DFT-PBE predicts that rhombohedral Ga2InLuO6 (space group #146) has a V/N of 11.8 Å³/atom. Experimentally, Si2N2O (Cmc21) has a volume of 11.76 Å³/atom (diffraction). PET-OMat-S (machine-learned potential) predicts that Si2N2O (space group Cmc21) has a V/N of 12.2 Å³/atom. DFT (LDA) gives trigonal CuAgCl2 (space group #156) ((0001)-plane biaxial strain: +2.4%) a V/N of 20.6 Å³/atom. In experiments on unstrained KNbO3 (P4mm), the volume is 12.98 Å³/atom (diffraction). DFT-PBEsol gives cubic potassium niobium oxide ((001)-plane biaxial strain: +2%) a V/N of 13.1 Å³/atom. rVV10 gives hexagonal HgPbS2 (space group #187) a V/N of 33.0 Å³/atom. When NiSi2 (Fm-3m) is measured, the volume is 13.17 Å³/atom (diffraction). DFT (LDA) gives CaF2-type nickel disilicide a V/N of 12.9 Å³/atom. DFT-PBEsol predicts that trigonal AlGaP2 (space group #156) (+2% [1-100] uniaxial strain) has a V/N of 20.6 Å³/atom. optB88-vdW gives delafossite CuYO2 (space group R-3m) a V/N of 15.6 Å³/atom. Experiment gives BaSe (Fm-3m) a volume of 35.94 Å³/atom (diffraction). MS2 gives rocksalt barium selenide (space group #225) a V/N of 36.3 Å³/atom. PET-OMat-S (machine-learned potential) predicts that tetragonal BiNaGe2P4 (space group #82) has a V/N of 24.3 Å³/atom. DFT (LDA) gives monoclinic Zr2HfCo6Si6 (space group #12) (+0.75% [100] uniaxial strain) a V/N of 12.9 Å³/atom. PET-OMat-S (machine-learned potential) predicts that tetragonal Al2BiLaO6 (space group #121) (-0.75% [100] uniaxial strain) has a V/N of 11.0 Å³/atom.